Calculated properties

TaLaCd₂N₄ [I-4m2], at 6 GPa by MACE-MPA-0 (machine-learned potential) -> mean atomic volume 14 A^3/atom
H2TeO4 [P212121], -2.25% biaxial strain in the (001) plane by rev-vdW-DF2 -> mean atomic volume 11 A^3/atom
SnSO4, sheet by PBEsol -> a 5.398 angstrom, b lattice parameter 7.627 angstrom, avg. NN distance rNN 1.600 angstrom, thickness between the outermost atoms 4.835 angstrom
hexagonal Na₃Sb, +0.8% biaxial strain in the (0001) plane by PBE -> mean atomic volume 30 A^3/atom [expt.: unstrained Na3Sb (P63/mmc): volume = 29.48 Å³/atom (diffraction)]
MnFeCo [I4mm] by MACE-MPA-0 (machine-learned potential) -> G_Hill 65.95 GPa, aggregate Young's modulus Y (VRH) 160.2 GPa, c11 213.2 GPa, c12 -34.16 GPa, c13 93.23 GPa, c33 148.4 GPa
Al₁₀TiNb [P312] by r2SCAN (remark: doubtful: it includes the strain energy of another functional's geometry) -> formation energy -0.2 eV/atom
Cu2InAlSe4 [P-3m1], +0.75% uniaxial strain along [11-20] by LDA -> mean atomic volume 23 A^3/atom
ordered Ta₀.₂₅Nb₀.₇₅N [Pmmm] by rSCAN -> mean atomic volume 11 A^3/atom
Fe₆LiGe₃Si [R3m] by PW91 -> magnetic moment 0.9 μB/atom
NbAl₂C₃ [Immm] by PET-OMAD-S (machine-learned potential) -> formation energy 0.1 eV/atom
ordered W₀.₅Mo₀.₅S₂ [R3m] by PBE+D3(BJ) -> calculated band gap 0.8 eV [expt.: W0.5Mo0.5S2 (R3m): optical gap = 1.87 eV (nanostructure, 1 layer, 295 K, reflectance contrast)]
In2GaAlSe6, sheet, +6% biaxial strain in its plane by PET-MAD-S 1.6 (machine-learned potential) -> strain energy 33.47 meV/atom, average in-plane stress (tensile positive) 1.726 N/m
ordered MoS₁.₅Se₀.₅ [P3m1], -3% uniaxial strain along [0001], other dimensions held by vdW-DF-cx -> effective mass of electrons 0.57 mₑ
ordered W₀.₅Mo₀.₅SeTe [P-6m2], +0.5% biaxial strain in the (0001) plane by HSE06@PBE (remark: doubtful: the step to a band edge, which was taken from another method's bands, may not hold here) -> calculated band gap 0.9 eV
half-Heusler CoTiAs, at 10 GPa by r2SCAN+rVV10 -> minimum optical phonon frequency ω_min at the Γ point (imaginary modes negative) 281.3 cm^-1
ordered NbReS₂.₅Se₁.₅ [P3m1] by PBE+D3(BJ) (remark: doubtful) -> largest on-site spin moment 0.229 μ_B
Ga₄PN₃ [P-43m] by PBEsol -> HV (empirical estimate) 12.21 GPa, longitudinal sound velocity vl (polycrystalline) 6.817 km s⁻¹, shear sound speed (polycrystalline) 3.841 km s⁻¹, Debye temperature from elastic constants 536.5 K
chalcopyrite CuAlS2 [I-42d] by PBEsol -> calculated smallest valence-to-conduction band gap at the same k-point 1.574 eV [expt.: band gap = 3.49 eV (chalcopyrite, direct)]
ordered Ge₂.₅Si₀.₅N₄ [I-4], +1% biaxial strain in the (001) plane by PBEsol -> effective mass of electrons 0.24 mₑ
Pt₃Fe₁₃ [P4/mmm] by PBEsol -> D(E) averaged from about 0.4 eV below to about 0.4 eV above EF 0.852 states/eV per atom, electron spin polarization in an energy window around EF -36.37 %, largest on-site spin moment 2.721 μ_B
NiCoGeSi [Pmmm] by rSCAN -> mean atomic volume 11 A^3/atom
NbTiO₄ [I-4m2] by PBEsol -> mean atomic volume 12 A^3/atom
B27 TiSi, +2.4% uniaxial strain along [001], other dimensions held by vdW-DF-C09 -> D(E) averaged from about 0.2 eV below to about 0.2 eV above EF 0.322 states/eV per atom
ordered Mg₀.₅Zn₀.₅O [P3m1], +0.8% biaxial strain in the (0001) plane by rigid-ion Morse (force field) -> strain energy 0.676 meV/atom, average in-plane normal stress (+ tensile, − compressive) 1.103 GPa
In3GaN4 [Pm], +2% biaxial strain in the (001) plane by PBE -> a 5.775 angstrom, b lattice parameter 3.555 angstrom, lattice parameter c 5.975 angstrom, calculated density 6.365 g/cm^3, avg. NN distance rNN 2.092 angstrom, minimum first-shell distance around Ga 1.989 angstrom
Zr4Co7Ge6 [Im-3m], +0.5% uniaxial strain along [001] by PBE -> calculated density 8.220 g/cm^3, avg. NN distance rNN 2.519 angstrom, minimum first-shell distance around Zr 2.782 angstrom, d_max from Zr to its first coordination shell 2.842 angstrom, mean lateral strain ε_lat -0.137 %
ordered CdSe₀.₂₅Te₀.₇₅ [Pmm2] by PBEsol -> a 4.525 angstrom, b lattice parameter 9.054 angstrom, lattice parameter c 6.371 angstrom, calculated density 5.798 g/cm^3, avg. NN distance rNN 2.728 angstrom
C₅SnN₈ [I-4], at 3 GPa by MACE-MPA-0 (machine-learned potential) -> mean atomic volume 9 A^3/atom
Sn₃CuAu₂ [C2/m] by PBE -> a 13.25 angstrom, b lattice parameter 4.357 angstrom, lattice parameter c 9.277 angstrom, calculated density 10.10 g/cm^3, avg. NN distance rNN 2.739 angstrom, lattice angle β of the conventional cell 91.40 deg
perovskite MgKF₃, +1% biaxial strain in the (001) plane by PET-OMAD-S (machine-learned potential) -> strain energy 1.188 meV/atom, average in-plane normal stress (+ tensile, − compressive) 1.461 GPa
Au₂HgN [P4/mmm] by PBEsol -> calculated density 11.50 g/cm^3, avg. NN distance rNN 2.196 angstrom, a 4.177 angstrom
Sc₃Y₂N₅ [R-3m], -4.5% biaxial strain in the (0001) plane by r2SCAN (remark: doubtful: so small a gap may close between the k-points) -> calculated band gap 0.1 eV